Calculated properties

[r²SCAN] sodium potassium zirconium selenide (NaK3ZrSe4) (P-43m, #215) (remark: without LO-TO splitting): highest-frequency Γ mode without LO–TO splitting = 265 cm^-1
[r2SCAN+D3(BJ)] Sr2AsPS6 (R3, #146): average electron effective mass = 0.98 mₑ
[r²SCAN] SrCa3SiGeO8 (C2, #5): formation energy = -3.02 eV/atom
[vdW-DF-cx] indium gallium aluminum phosphide (In2GaAlP4) (Pm, #6), -3% uniaxial strain along [010]: calculated min. direct gap = 0.859 eV
[r²SCAN] lithium strontium tin nitride (Li4Sr3Sn2N6) (C2/m, #12): average electron effective mass = 0.26 mₑ
[r²SCAN] lutetium aluminum nitride (Lu4Al3N7) (R3m, #160): Debye temperature derived from elastic moduli = 547.8 K
[SevenNet-0+D3(BJ) (machine-learned potential)] strontium actinium indium oxide (SrAcInO4) (I4mm, #107): volume per atom = 15.7 A^3/atom
[r²SCAN] ScTe (P-6m2): volume per atom = 25.5 A^3/atom; vs lab value: ScTe (P63/mmc): volume 24.71 Å³/atom (293 K, diffraction)